Computed values

formula; symmetry; case; method; remark; result; observed
Cu2GeTe3; Fdd2; neutral V(Cu) (site 2 of 3), 24-atom cell, μ_i = μ_i(pure element); r2SCAN+SOC; doubtful: it includes the strain energy of another functional's geometry; defect formation energy 0.35 eV; -
GeKNO; Pca2_1; (100) face, film thickness 11.5 Å; GAM; -; ionization energy 4.52 eV; -
AsCu2K4Sb; Amm2; C(As), substituted fraction x = 1/4; DFT (r2SCAN); -; "theoretical widest gap near the Fermi level 0.499 eV; theoretical gap between filled and empty levels 0.390 eV"; -
LaHf2Ir2; I4/mmm; Pt substituting for Ir, 10% Pt; DFT-PBEsol; -; density of states within about 0.4 eV of the Fermi level 0.764 states/eV per atom; -
B-Nb2O5; C2/c; Pt substituting for Nb, 1 in 8; hybrid DFT (HSE06); -; "theoretical widest gap near the Fermi level 2.243 eV; theoretical gap between filled and empty levels 2.243 eV; net spin moment of the cell 1 μB; largest spin moment on one atom 0.704 μB"; undoped Nb2O5 (U3O8 type): band gap 3.3 eV
RuO2; P42/mnm; -; hybrid DFT (HSE06); -; density of states within about 0.4 eV of the Fermi level 0.235 states/eV per atom; -
AlIrMo; -; slab model of the (001) surface, film thickness ca. 11 Å, Miller–Bravais indices {10-10} in the underlying hexagonal lattice; DFT (r2SCAN); -; work function 5.05 eV; -
La2MgPt3Zn4; C222; Ag(Zn) (site 1 of 3), substituted fraction x = 1/12; r2SCAN+SOC; -; density of states within about 0.4 eV of the Fermi level 0.484 states/eV per atom; -
AuGa3Sc2; P3m1; neutral Sc(i), 36-atom simulation cell; TM; -; density of states within about 0.4 eV of the Fermi level 0.407 states/eV per atom; -
CaBe2Ge2-type As2CeNi2; -; (100) face, film thickness 6.3 Å; DFT (r2SCAN); -; density of states within about 0.2 eV of the Fermi level 1.523 states/eV per atom; -
CsF6LaRb2; C2/m; -; hybrid DFT (HSE06); -; energy of formation -3.38 eV/atom; -
CaCo2Ga3; Cmcm; Ge(Ga) (9-fold site), substituted fraction x = 1/12; DFT (r2SCAN); -; substitution energy 0.08 eV; -
Al3Au2Hf3Rh; P-62m; (10-10) face, film thickness 11.5 Å; DFT-PBEsol; -; work function 3.80 eV; -
AlCuNiZn; P4mm; neutral Cu(Zn), 32-atom cell, μ_i = μ_i(pure element); mBEEF; doubtful: it includes the strain energy of another functional's geometry; defect formation energy 0.29 eV; -
Ca3Mg4; P6_3/m; neutral Ca(i), 28-atom simulation cell; HSEsol; -; density of states within about 0.4 eV of the Fermi level 0.611 states/eV per atom; -
As2Cu4Y; P4_2/mnm; (001) face, film thickness 9.7 Å; DFT (r2SCAN); -; work function 4.01 eV; -
Ce2SeF4; R-3m; -; HSE03; -; largest spin moment on one atom 0.921 μB; -
BaPtZn3; I4mm; -; DFT-PBEsol; -; bulk modulus 63 GPa; -
ZrNiBi; F-43m; (110) surface, 11.0 Å film; hybrid DFT (HSE06); -; work function 4.08 eV; -
Ag2HgGeSSe3; Cm; -; DFT-PBEsol; -; energy of formation -0.19 eV/atom; -
Se3Sn2; Cc; neutral V(Se) (site 2 of 3), 30-atom simulation cell; DFT (r2SCAN); -; "mean outward shift of the defect site's first shell of neighbours -0.359 Å; largest shift of a host atom 0.508 Å"; -
CuLaNiSi2; P4/nmm; -; optPBE-vdW; doubtful: it includes the strain energy of another functional's geometry; energy of formation -0.65 eV/atom; -
AlO3Y perovskite; -; Pd(Al), 25% Pd-doped; evGW0@r2SCAN; doubtful; theoretical widest gap near the Fermi level 3.033 eV; -
Ti3AlC; Pm-3m; Bi substituting for Al, 1 in 8; DFT (r2SCAN); -; substitution energy 1.08 eV; -
O3VZn; Cmcm; -; CHGNet 0.3.0 (machine-learned potential); -; highest zone-centre vibration of the computed cell 857.7 cm⁻¹; -
As2CsNaPt; C2/c; neutral V(As), 30-atom simulation cell; DFT (r2SCAN); -; "mean outward shift of the defect site's first shell of neighbours -0.032 Å; largest shift of a host atom 0.317 Å"; -
Cu2NiZn3; P4/mmm; (101) face, film thickness 10.4 Å; DFT-PBEsol; -; work function 4.42 eV; -
AsLaSbY; R3m; (11-20) face, film thickness 6.5 Å; DFT-PBEsol; -; density of states within about 0.2 eV of the Fermi level 0.464 states/eV per atom; -
GeMn2; Fmmm; -; HISS; -; "density of states within about 0.4 eV of the Fermi level 0.317 states/eV per atom; spin polarisation near the Fermi level -18.16 %; largest spin moment on one atom 4.349 μB"; -
PtRh3Sr2; R-3m; neutral V(Sr), 24-atom cell, μ_i = μ_i(pure element); DFT (r2SCAN); -; defect formation energy 3.04 eV; -
SeTa2; P4/nmm; -; rVV10; -; "lattice constant a 3.412 Å; lattice constant c 10.19 Å"; a = 3.375, c = 9.832 Å (diffraction)
Al4C6Ti3; R-3m; -; DFT-PBEsol; -; energy of formation -0.40 eV/atom; -